DFT results

compound, symmetry, case, experimental value, theory, remark, result
HfZrTa2NbC5, Imm2, -, -, r²SCAN, -, cell length a 3.215 Å; cell length b 4.543 Å; c-axis lattice parameter 16.09 Å; calculated density 11.09 g cm⁻³; mean nearest-neighbour (NN) spacing 2.249 Å; shortest Ta–neighbor distance in the first coordination shell 2.234 Å
Ta2WMoSe8, #187, -, -, HSE06+D3(BJ), doubtful: it includes the strain energy of another functional's geometry, E_form -0.78 eV per atom
HfNb2Pd15Si3, Cmmm, "+1.6% uniaxial strain along [010], other dimensions held", -, r²SCAN, -, mean nearest-neighbour (NN) spacing 2.559 Å; shortest Si–neighbor distance in the first coordination shell 2.461 Å; first-shell Si bond distance (max.) 2.470 Å
A15 V3Sn, -, -, volume 14.99 Å³/atom (diffraction), BEEF-vdW, -, average volume per atom 15.3 Å3/atom
Pd5Ag2Se, I4mm, -, -, HSE03+SOC, -, theoretical band gap 0.00 eV
Ba3MgTa2S9, P-3m1, -, -, HSE, -, effective mass of electrons 0.29 mₑ
Ti3SnN, #63, -, -, LDA, -, average volume per atom 14.2 Å3/atom
Zn2SSe, #141, -, -, r²SCAN, -, average volume per atom 17.5 Å3/atom